PET-OMat-S (machine-learned potential) predicts that trigonal tellurium in P3221 has a bulk modulus K of 24 GPa. When Te (P3221) is measured, the bulk modulus is 23 GPa (298 K). Stillinger-Weber (force field) predicts that Hg2Cd3S2Te3 in Cm has a bulk modulus K of 50 GPa. PET-OMat-S (machine-learned potential) gives L12 PtFe3 a bulk modulus K of 133 GPa. DFT-LDA predicts that Si3CSn2 in P3m1 has a bulk modulus K of 86 GPa. SevenNet-0 (machine-learned potential) gives Fe13Si3 in Pm-3m a bulk modulus K of 174 GPa. PET-OMat-S+D3(BJ) (machine-learned potential) gives Ga2Sb2S3Te3 in Cm a bulk modulus K of 25 GPa. SevenNet-l3i5 (machine-learned potential) gives GeHfO4 in F-43m a bulk modulus K of 90 GPa. Experiment gives GeHfO4 (I41/a) a bulk modulus of 242 GPa. MACE-MPA-0 (machine-learned potential) predicts that Ge2ZrSnO6 in P4/mmm has a bulk modulus K of 157 GPa. GFN1-xTB (tight binding) predicts that monoclinic gallia has a bulk modulus K of 119 GPa. Experimentally, Ga2O3 (C2/m) has a bulk modulus of 202 GPa (β). SevenNet-0+D3(BJ) (machine-learned potential) predicts that Mg3Cd2ZnSe6 in P1 (P1 order with 60% unlike pairs) has a bulk modulus K of 50 GPa. DFT (r2SCAN) predicts that cadmium tetraphosphide in P21/c has a bulk modulus K of 64 GPa. DFT (PBE) gives Sn2SrCaO6 in Pmm2 a bulk modulus K of 125 GPa. DFT-LDA predicts that Pb3Y in Pm-3m has a bulk modulus K of 62 GPa. SevenNet-0 (machine-learned potential) predicts that face-centered cubic iridium has a bulk modulus K of 317 GPa. In the lab, it shows a bulk modulus of 373 GPa (fcc, 298 K, from elastic constants). PET-OMat-S (machine-learned potential) gives S in P3221 (remark: doubtful: the cell is unstable against strain in DFT) a bulk modulus K of 6 GPa. Experimentally, S (orthorhombic, Fddd) has a bulk modulus of 7.7 GPa. MACE-MPA-0 (machine-learned potential) predicts that Au2PdIn3Sn6 in Cm has a bulk modulus K of 46 GPa. MACE-MPA-0 (machine-learned potential) predicts that NaK3Cs2O2Te in P-4m2 has a bulk modulus K of 17 GPa. DFT (PBEsol) predicts that Ti2PbBaO6 in Fm-3m has a bulk modulus K of 185 GPa. PET-OMAD-S (machine-learned potential) predicts that Mg2Ge2N3Cl3 in R3 has a bulk modulus K of 78 GPa. DFT (PBE) gives ScInN2 in P4/mmm a bulk modulus K of 177 GPa. SevenNet-l3i5+D3(BJ) (machine-learned potential) gives hexagonal zinc(II) sulfide (initially wurtzite) a bulk modulus K of 75 GPa. Experimentally, it has a bulk modulus of 76 GPa (single crystal). PET-OMat-S (machine-learned potential) gives WZrN2 in Imm2 a bulk modulus K of 291 GPa. SevenNet-0 (machine-learned potential) gives Sn2GeSiO8 in C2 a bulk modulus K of 10 GPa. vdW-DF-cx gives HfIr3 in Pm-3m a bulk modulus K of 306 GPa. Experimentally, it has a bulk modulus of 279 GPa (powder, high-pressure X-ray diffraction). DFT-LDA gives rock-salt LaS in Fm-3m a bulk modulus K of 96 GPa. In experiments on it, the bulk modulus is 89 GPa. DFT (PBEsol) gives fcc gold a bulk modulus K of 175 GPa. In experiments on it, the bulk modulus is 180 GPa (fcc). PET-OMat-S (machine-learned potential) gives CrW3Ta2C6 in Cm a bulk modulus K of 336 GPa. PET-OMat-S (machine-learned potential) gives MnHfSi2 in Pmn21 a bulk modulus K of 148 GPa. GFN1-xTB (tight binding) predicts that SnSi5C6 in P3m1 has a bulk modulus K of 201 GPa. MACE-MPA-0 (machine-learned potential) gives ZrSi5N8 in R-3m a bulk modulus K of 251 GPa. GFN1-xTB (tight binding) gives osbornite (titanium mononitride) a bulk modulus K of 238 GPa. Experimentally, it has a bulk modulus of 318 GPa (rock-salt). GFN1-xTB (tight binding) gives Ag in Fm-3m a bulk modulus K of 112 GPa. In the lab, it shows a bulk modulus of 105 GPa (adiabatic).